First-principles data

[optB88-vdW] PbSnI4 (space group No. 166), +1.5% biaxial strain in the (0001) plane, other dimensions held: computed smallest direct gap = 2.035 eV
[LDA+SOC] Sr4Bi2PN (space group No. 38) (remark: doubtful): density of states within about 0.2 eV of the Fermi level = 0.340 states/eV per atom
[SCAN] K2TaBiO6 (space group P4/mmm) (remark: doubtful: it includes the strain energy of another functional's geometry): formation energy = -2.0 eV per atom
[GLLB-SC] YTaO4 (yttrium tantalate) (space group No. 4): hole mass (harmonic mean over directions) = 2.244 m_e
[HSE06@PBE] Ba2PCl (space group No. 166), +1.5% biaxial strain in the (10-10) plane: computed band gap = 1.8 eV
[GFN1-xTB (tight binding)] ZrPtS2Se2, ultrathin sheet (remark: doubtful: this method may have relaxed the cell to another structure than the given one): computed smallest direct gap = 0.739 eV
[DFT-PBE] CoAl2 (space group No. 139): volume = 13 Å³ per atom
[DFT (LDA)] TaTiPd2Si4 (space group No. 6), at 10 GPa: density of states within about 0.2 eV of the Fermi level = 0.413 states/eV per atom
[DFT-PBE] NaBiO2 (space group No. 166): computed smallest direct gap = 1.579 eV
[PET-MAD-S 1.6 (machine-learned potential)] Hf3Ru3As2P (space group P-6), -3% biaxial strain in the (11-20) plane: volume = 15 Å³ per atom
[DFT-r2SCAN] MnP (manganese phosphide) (space group No. 194), on the lattice of MnAs: net magnetic moment = 1.6 μB per atom [measured: unstrained MnP (MnP type, Pnma): saturation moment per atom = 0.645 μB (in a saturating field, ferromagnetic state; metamagnetic below 50 K)]
[DFT-PBEsol] LiInO2 (space group I41/amd), +3.6% biaxial strain in the (100) plane: computed band gap = 1.7 eV [measured: unstrained LiInO2 (tetragonal, I41/amd): band gap = 4.0 eV (powder, UV-vis diffuse reflectance)]
[SevenNet-l3i5 (machine-learned potential)] GeSc2Se2Te2 (space group No. 119), +0.8% biaxial strain in the (001) plane: volume = 27 Å³ per atom
[LDA (VWN)] rock-salt indium nitride (space group No. 225): density of states at the Fermi level = 0.013 states/eV per atom
[r²SCAN+rVV10] Ni2Sb2S3Se3 (space group R3): density of states within about 0.2 eV of the Fermi level = 0.533 states/eV per atom
[DFT-PBEsol] NbMo7N8 (space group No. 156): volume = 10 Å³ per atom
[DFT-r2SCAN] Sr2HfZrO6 (space group I4/m): volume = 14 Å³ per atom
[EAM (force field)] FePtNi (space group No. 156), +1.6% biaxial strain in the (11-20) plane, other dimensions held: energy relative to the unstrained cell = 6.842 meV/atom, mean in-plane stress, positive in tension = 5.472 GPa
[DFT-PBEsol] 4H-zinc sulfide (space group No. 186): volume = 19 Å³ per atom [measured: volume = 19.81 Å³/atom (4-layer polytype, diffraction)]
[PW91] Zn3Bi2 (space group Pn-3m), at 1.5 GPa (remark: doubtful): density of states within about 0.2 eV of the Fermi level = 0.294 states/eV per atom
[PET-OMat-S+D3(BJ) (machine-learned potential)] GaTe, sheet: mean in-plane Young's modulus of the sheet = 57.40 N/m
[DFT-PBEsol] ordered Na0.5Li0.5GaSe2 (space group No. 20), +1% uniaxial strain along [010]: mean electron effective mass = 0.25 electron masses
[AM05] ordered Mg0.5Zn0.5Se (space group No. 123): energy relative to the R-3m order = -6.038 meV/atom
[DFT-PBEsol] hexagonal vanadium diboride: bulk modulus = 300 GPa [measured: bulk modulus = 262 GPa (high-pressure X-ray diffraction)]
[DFT-r2SCAN] ordered In0.4Al0.6P0.8As0.2 (space group No. 160), on the lattice of Ga2Al3P4As (remark: without LO-TO splitting): highest zone-center phonon frequency = 514 cm⁻¹
[DFT-PBE] NbW2Mo (space group Pmmm), -1% biaxial strain in the (001) plane: density of states within about 0.2 eV of the Fermi level = 0.432 states/eV per atom, mean Fermi velocity = 7.487 10⁵ m/s, mean in-plane stress, positive in tension = -4.504 GPa
[PBE+D3(BJ)] ScBP2 (space group P-3m1), -1.5% uniaxial strain along [0001]: volume = 14 Å³ per atom
[DFT-r2SCAN] Sc2Ni2N3Cl3 (space group No. 187): net magnetic moment = 0.3 μB per atom
[DFT (LDA)] NbWO5 (space group No. 107) (remark: doubtful: it includes the strain energy of another functional's geometry): formation energy = -2.5 eV per atom
[DFT-PBEsol] KGeI3 (potassium germanium iodide) (space group No. 160): mean electron effective mass = 0.16 electron masses
[DFT-PBEsol] BaSrSnTiO6 (space group No. 47), +1% uniaxial strain along [001]: volume = 13 Å³ per atom
[DFT-PBE] L12 Pt3Ga (space group Pm-3m): elastic constant C44 = 94.74 GPa, Poisson's ratio (Hill average) = 0.336, longitudinal speed of sound in a polycrystal = 4.260 km/s, transverse speed of sound in a polycrystal = 2.118 km/s, elastic Debye temperature = 284.9 K